Computed values

| Formula | Symmetry | System | Theory | Formation energy from the elements [eV per atom] | experiment |
|---|---|---|---|---|---|
| monoclinic Al$_{2}$Si$_{2}$O$_{7}$ | C2/c | - | r2SCAN+rVV10 | -3.19 | Al2Si2O7 (metakaolinite): formation enthalpy = -792.7 kcal/mol (298 K) |
| rhombohedral RbScO$_{2}$ | R$\bar{3}$m | - | r2SCAN | -2.94 | - |
| orthorhombic PbSnO$_{4}$ | Cmmm | - | r2SCAN | -1.40 | - |
| orthorhombic lithium calcium borate | Pbca | - | r2SCAN | -2.87 | - |
| inverse Heusler Fe$_{2}$CoSi | - | - | PBEsol | -0.40 | - |
| tetragonal CdZnS$_{2}$ | P$\bar{4}$m2 | - | HSE06 | -0.86 | - |
| trigonal SrMg$_{5}$P$_{4}$ | P$\bar{3}$m1 | - | r2SCAN+rVV10 | -0.96 | - |
| rhombohedral CaAl$_{2}$As$_{2}$ | R$\bar{3}$m | - | r2SCAN+rVV10 | -0.82 | - |
| orthorhombic (BrOF$_{2}$)(PF$_{6}$) | Pna2$_{1}$ | - | r2SCAN+rVV10 | -1.88 | - |
| orthorhombic Pd$_{5}$Al$_{3}$ | Pbam | - | r2SCAN | -0.85 | - |
| monoclinic CrTiTe$_{4}$ | C2/m | - | r2SCAN | -0.59 | - |
| cubic Hf$_{3}$SiO$_{8}$ | P$\bar{4}$3m | - | r2SCAN | -3.56 | - |
| gupeiite (triiron silicide) | - | - | r2SCAN | -0.20 | formation enthalpy = -94.13 kJ/mol |
| cubic ThNiPb | F$\bar{4}$3m | - | r2SCAN | -0.57 | - |
| monoclinic K$_{5}$SnAs$_{3}$ | P2$_{1}$/c | - | r2SCAN+rVV10 | -0.59 | - |
| SrPdSb | P-6m2 | - | r2SCAN | -1.01 | - |
| monoclinic Cd$_{2}$Ge$_{2}$AsP$_{3}$ | C2 | - | r2SCAN+rVV10 | -0.15 | - |
| orthorhombic V$_{4}$AlSn | Cmmm | - | r2SCAN | -0.20 | - |
| orthorhombic BaTe$_{2}$O$_{6}$ | Cmcm | - | r2SCAN+rVV10 | -1.75 | - |
| monoclinic AgZnInTe$_{3}$ | Cm | - | r2SCAN+rVV10 | -0.38 | - |
| ZrMn2 | P63/mmc | - | r2SCAN | -0.17 | formation enthalpy = -66.6 kJ/mol (high-temperature drop calorimetry) |
| YMoB4 | Pbam | no spin | r2SCAN | -0.67 | - |
| Ni2CrS4 | Imma | - | r2SCAN | -0.67 | - |
| orthorhombic Mg$_{3}$SiO$_{4}$F$_{2}$ | Pnma | - | r2SCAN | -3.32 | - |